| Formula | Symmetry | Case | Functional | Remark | Result | expt. |
|---|---|---|---|---|---|---|
| Cs4BiSb3 | P-1 | temperature: 300 | Boltzmann equation in PET-MAD, on a structure that the potential relaxed and DFT didn't | - | ratio of coherences' conductivity κC to total lattice thermal conductivity at 300 K (Boltzmann equation, machine-learned force field) 22.03 %; τ_4ph⁻¹/τ_tot⁻¹ for heat-carrying phonons at T = 300 K (machine-learned potential, Boltzmann equation) 17.3 %; thermal-conductivity-weighted median phonon mean free path at 300 K from the BTE with a machine-learning interatomic potential 9.1 nm; BTE-calculated a-axis lattice thermal conductivity κL at T = 300 K using a machine learning potential (MLP) 0.24 W/mK; b-axis lattice thermal conductivity at 300 K (machine-learned interatomic potential, phonon BTE) 0.42 W/mK; c-axis lattice thermal conductivity at 300 K from the Boltzmann transport equation with a machine-learned potential 0.30 W/mK | - |
| Ca3YO4 | P-31m | - | r²SCAN | - | formation energy -3.1 eV/atom | - |
| Mg2Fe2Te2O9 | Pbam, no. 55 | temperature: 300 | Boltzmann equation in PET-OMat, on a structure that the potential relaxed and DFT didn't | - | ratio of coherences' conductivity κC to total lattice thermal conductivity at 300 K (Boltzmann equation, machine-learned force field) 20.00 %; τ_4ph⁻¹/τ_tot⁻¹ for heat-carrying phonons at T = 300 K (machine-learned potential, Boltzmann equation) 12.0 %; thermal-conductivity-weighted median phonon mean free path at 300 K from the BTE with a machine-learning interatomic potential 9.3 nm; BTE-calculated a-axis lattice thermal conductivity κL at T = 300 K using a machine learning potential (MLP) 2.16 W/mK; b-axis lattice thermal conductivity at 300 K (machine-learned interatomic potential, phonon BTE) 1.95 W/mK; c-axis lattice thermal conductivity at 300 K from the Boltzmann transport equation with a machine-learned potential 2.50 W/mK | - |
| Fe2CoRh | P4/mmm, no. 123 | - | phonons alone in PBEsol, with the spins held in order, at 300 K | - | phonon-limited electrical resistivity at 300 K 3.91 μΩ·cm; phonon-limited electron mean free path at 300 K 52.9 nm | - |
| Al2CrMoO6 | P-3m1, no. 164 | temperature: 300, grain: 20 | Boltzmann equation in PET-OMat, on a structure that the potential relaxed and DFT didn't | - | ratio of coherences' conductivity κC to total lattice thermal conductivity at 300 K (Boltzmann equation, machine-learned force field) 0.77 %; τ_4ph⁻¹/τ_tot⁻¹ for heat-carrying phonons at T = 300 K (machine-learned potential, Boltzmann equation) 2.2 %; thermal-conductivity-weighted median phonon mean free path at 300 K from the BTE with a machine-learning interatomic potential 66.7 nm; BTE-calculated a-axis lattice thermal conductivity κL at T = 300 K using a machine learning potential (MLP) 44.59 W/mK; b-axis lattice thermal conductivity at 300 K (machine-learned interatomic potential, phonon BTE) 44.59 W/mK; c-axis lattice thermal conductivity at 300 K from the Boltzmann transport equation with a machine-learned potential 23.28 W/mK | - |
| Bi2Se3 (bismuth triselenide) | P-3m1, no. 164 | - | HSE06+D3 | - | net magnetic moment μ 0.0 μB per atom | - |
| Cs2BaIr | Cmcm, no. 63 | - | r²SCAN | - | root mean square Fermi velocity 3.40 10⁵ m/s; intraband plasma frequency for a-axis polarisation 2.19 eV; intraband plasma frequency for b-axis polarisation 1.29 eV; plasma frequency for light polarized along c 1.68 eV | - |
| AlGe2As | I-42d, no. 122 | (001) slab | r²SCAN | may be polar | γ_surf 0.7 J/m² | - |
| Sc6Ag5 | Immm, no. 71 | (013) slab | r²SCAN | - | γ_surf 1.2 J/m² | - |
| Ca2ScIn2GaO8 | C2/m, no. 12 | - | HSE | - | formation energy -2.4 eV/atom | - |
| Zn2Sn2SbAs3 | C2, no. 5 | - | r2SCAN+rVV10 | - | maximum directional lattice thermal conductivity at 300 K from the Boltzmann transport equation with r2SCAN 13.47 W/mK | - |
| Sc3Hf3Os4Ir2 | Pmm2, no. 25 | - | r²SCAN | - | mass density 14.95 g/cm^3; formation energy ΔEcp relative to the most competing phases 12 meV atom⁻¹; cohesive energy per atom 7.34 eV/atom; density of states at the Fermi energy 0.17 per eV per atom | - |
| Au2Bi3 | P63/mmc, no. 194 | (10-13) slab | r2SCAN+rVV10 | perhaps lowered by a distortion | γ_surf 0.7 J/m² | - |
| Ba(IO3)2 (barium iodate) | Cc, no. 9 | - | r2SCAN+rVV10 | - | shear modulus 18.9 GPa; elastic modulus 48.1 GPa | - |
| In3Se | R-3m, no. 166 | - | r2SCAN+rVV10 | - | net magnetic moment μ 0.0 μB per atom | - |
| WB2C2 | P-6m2 | - | r²SCAN | - | shear modulus 266 GPa; elastic modulus 629 GPa | - |
| LiAl2O4H | R-3m | - | r²SCAN | without LO-TO splitting | highest Γ-point phonon frequency 1560 cm⁻¹ | - |
| Mg2Cd2SeS3 | R3m, no. 160 | - | r²SCAN | - | shear modulus 18 GPa; elastic modulus 49 GPa | - |
| AgAl3Sb2Te2 | Pmc21, no. 26 | temperature: 300 | Boltzmann equation in PET-MAD, on a structure that the potential relaxed and DFT didn't | - | ratio of coherences' conductivity κC to total lattice thermal conductivity at 300 K (Boltzmann equation, machine-learned force field) 2.29 %; τ_4ph⁻¹/τ_tot⁻¹ for heat-carrying phonons at T = 300 K (machine-learned potential, Boltzmann equation) 17.1 %; thermal-conductivity-weighted median phonon mean free path at 300 K from the BTE with a machine-learning interatomic potential 50.6 nm; BTE-calculated a-axis lattice thermal conductivity κL at T = 300 K using a machine learning potential (MLP) 5.51 W/mK; b-axis lattice thermal conductivity at 300 K (machine-learned interatomic potential, phonon BTE) 1.91 W/mK; c-axis lattice thermal conductivity at 300 K from the Boltzmann transport equation with a machine-learned potential 4.30 W/mK | - |
| La3Mg2Nb3O14 | P1, no. 1 | - | r²SCAN | - | net magnetic moment μ 0.0 μB per atom | - |
| barium tungsten oxide-II | - | temperature: 300 | r²SCAN | - | maximum directional lattice thermal conductivity at 300 K from the Boltzmann transport equation with r2SCAN 1.45 W/mK; direction-averaged phonon thermal conductivity of the isotopically pure crystal at 300 K from the Boltzmann transport equation with r2SCAN 1.13 W/mK; relative weight of four-phonon processes in the scattering of heat-conducting phonons at 300 K (r2SCAN Boltzmann transport) 12.8 %; cutoff MFP giving half of the total lattice thermal conductivity at 300 K by the BTE with the r2SCAN meta-GGA 7.6 nm; κph,a (300 K, r2SCAN BTE) 0.71 W/mK; lattice thermal conductivity along the b axis at 300 K (BTE, r2SCAN) 1.45 W/mK | BaWO4 (I41/a): thermal conductivity = 2.324 W/(m K) (single crystal, in the basal plane, 323.15 K, laser flash diffusivity with measured specific heat and density) |
| Ba3Bi4O12 | Im-3m, no. 229 | wavelength: 633, thickness: 10 | GGA-PBEsol | - | colour coordinate a* -1; b* component in CIE L*a*b* color space -8; CIELAB chroma 8; solar-weighted absorptance of a planar surface 67 %; visible light transmittance of a film 10 nm thick 79 %; bandwidth of hyperbolic dispersion 0.00 eV | - |
| TiTaO4 | Cmmm, no. 65 | (010) slab | r²SCAN | - | γ_surf 0.6 J/m² | - |
| Cu9Au5 | R-3m, no. 166 | (0001) slab | r²SCAN | - | E_vac − EF 4.5 eV | - |